Computed values

Task: estimate the r2SCANh result for orthorhombic NaFe4In2SbO12 (#51).
Answer: V/N 11.6 A^3/atom

Task: estimate the PBEsol result for rhombohedral Sr7LaGe2V6O24 (#166).
Answer: V/N 11.2 A^3/atom

Task: estimate the r2SCAN result for orthorhombic BaNb2Ni (#38).
Answer: V/N 30.1 A^3/atom

Q: What does r2SCAN give for trigonal NiGe6 (#164)?
A: The V/N is 20.4 A^3/atom.

Q: What does r2SCAN give for hexagonal LiNb2B6 (#191)?
A: The V/N is 8.9 A^3/atom.

Q: What does r2SCAN give for rhombohedral CaTi(BO3)2 (#148)?
A: The V/N is 10.4 A^3/atom.

Task: estimate the r2SCANh result for ilmenite AgSbO3 (R-3).
Answer: V/N 13.7 A^3/atom
In experiments on AgSbO3 (Fd-3m), the volume is 13.44 Å³/atom (298 K, diffraction).

Task: estimate the r2SCAN result for monoclinic CuNbO4 (#13).
Answer: V/N 10.5 A^3/atom